First-principles data

Within PBEsol, CoPdNi2Ge4 in Pm (+1.5% uniaxial strain along [100]) is found to have a lattice constant a of 5.552 angstrom, a lattice constant b of 3.322 angstrom, a lattice parameter c of 5.930 angstrom, a D$_{calc}$ of 8.703 g/cm^3, an average nearest-neighbor distance of 2.350 angstrom and a minimum first-shell coordination distance d$_{min}$ of Pd of 2.412 angstrom.
A sheet of Sb2S3 (+2.4% biaxial strain in its plane) was studied in revPBE+D3(BJ), where its ionization potential (IP) equals 5.71 eV.
Within PBE, C2 Co1 Ni1 O6 in R$\bar{3}$ is found to have a total magnetic moment per atom of 0.50 Bohr magnetons per atom.
Within vdW-DF-cx, As1 Cl5 Mg4 in P$\bar{6}$2m is found to have a calculated bandgap energy of 2.63 eV.
Hf1 O8 Ti1 Zr2 in Pm (-0.5% uniaxial strain along [001]) was studied in LDA, where its electron band mass equals 1.02 m_0.
Within HSE06@PBE, a sheet of Mg2SnBr6 (+3% biaxial strain in its plane) is found to have an electron affinity χ of 3.43 eV.
cementite-type tricobalt carbide was studied in PBEsol, where its total magnetic moment per atom equals 0.70 Bohr magnetons per atom.
Within PBEsol, As7 Ga3 In4 in R3m (-1% biaxial strain in the (0001) plane) is found to have a lattice constant a of 4.135 angstrom, a lattice parameter c of 72.24 angstrom, a D$_{calc}$ of 5.556 g/cm^3, an average nearest-neighbor distance of 2.515 angstrom, a minimum first-shell coordination distance d$_{min}$ of As of 2.446 angstrom and a maximum first-shell As–neighbour separation r$_{max}$ of 2.632 angstrom.
When unstrained Li2CO3 (C2/c) is measured, the optical gap is 7.5 eV (roughly, between 7.1 and 7.6 eV by the onset's assumed shape, at 295 K, by reflection electron energy loss spectroscopy). zabuyelite (Li2CO3) in C2/c (+1.6% biaxial strain in the (001) plane) was studied in mBJ, where its calculated bandgap energy equals 7.57 eV.
Within PBEsol, AgCuCd in Imma is found to have a volume per atom of 16.4 A^3/atom.
Ga2 Lu3 Mn3 Si1 in P$\bar{6}$ (no spin) was studied in PW91, where its N(E) within ~0.4 eV of E$_F$ equals 1.180 states/eV per atom.
Within PBEsol, Ag2 Cu1 Li1 Lu4 S8 in Cm (-0.75% biaxial strain in the (001) plane) is found to have a maximum first-shell Ag–neighbour separation r$_{max}$ of 2.543 angstrom and a (001) out-of-plane strain of 0.601 %.
Within LDA, In3GaSb4 in P-43m (remark: doubtful; without LO-TO splitting) is found to have a highest optical phonon frequency at Γ of 191 cm⁻¹.
Cr3 Hf1 N4 in Pm$\bar{3}$m was studied in r2SCAN (remark: not the ground state), where its total magnetic moment per atom equals 1.09 Bohr magnetons per atom.
Within PET-OMat-S (machine-learned potential), Hg2SeTe in C2/m (remark: doubtful: it includes the strain energy of another functional's geometry) is found to have a formation energy per atom of 0.03 eV/atom.
Within PBE, Mn3 Mo1 O8 in P2/m (+2% biaxial strain in the (001) plane) is found to have a maximum site-projected spin moment of 2.415 Bohr magnetons, an E$_{strained}$ − E$_{unstrained}$ of 6.584 meV/atom and a direction-averaged in-plane stress σ$_{ip}$ (positive for tension) of 5.569 GPa.